At the SevenNet-l3i5 (machine-learned potential) level, rhombohedral cobalt zirconium fluoride (CoZrF₆) (R-3) (remark: doubtful) shows a volume of 17 Å³/atom. In experiments on it, the volume is 15.07 Å³/atom (diffraction).
At the HSEsol level, orthorhombic intermetallic Y₂Ru₂Zn (Immm) shows a volume of 19 Å³/atom.
According to DFT (PBEsol), orthorhombic Al1 As1 Ga2 P2 (Imm2) has a volume of 21 Å³/atom.
According to hybrid DFT (HSE06), trigonal intermetallic Ag₃AuSn₂ (P-3m1) has a volume of 20 Å³/atom.
At the DFT (PBEsol) level, NiAs-type PtSn shows a volume of 20 Å³/atom. As measured, it has a volume of 19.78 Å³/atom (diffraction).
According to DFT (r2SCAN), orthorhombic In6 P1 Sb5 (C222) has a volume of 33 Å³/atom.
According to PET-MAD-S 1.6+D3(BJ) (machine-learned potential), trigonal indium gallium aluminum arsenide (InGaAlAs₃) (P3m1) has a volume of 24 Å³/atom.
According to DFT (r2SCAN), tetragonal intermetallic TiAuIn₂ (P4/mmm) (-2.4% [001] uniaxial strain) has a volume of 19 Å³/atom.
At the PET-OMat-S (machine-learned potential) level, tetragonal intermetallic Mn₃Pt₂ (P4/mmm) (+1% [100] uniaxial strain) (remark: not the ground state) shows a volume of 15 Å³/atom.
According to HSEsol, B1 ScN has a volume of 11 Å³/atom. When ScN (Fm-3m) is measured, the volume is 11.39 Å³/atom (diffraction).
According to DFT (r2SCAN), hexagonal rubidium indium thallium selenide (RbIn₂TlSe₄) (P-6m2) (biaxial ε∥ = -2%, (10-10) plane) has a volume of 27 Å³/atom.
According to PET-OMAD-S (machine-learned potential), CuAl7 (P4/mmm) has a volume of 15 Å³/atom.